C8H14O4 (P1): theory against experiment

Volume: calculated: PET-OMAD-S+D3(BJ) (machine-learned potential) 7.82 Å³/atom; r²SCAN+rVV10 7.94 Å³/atom; rVV10 8.089 Å³/atom | experiment: 8.53 Å³/atom (296 K, diffraction)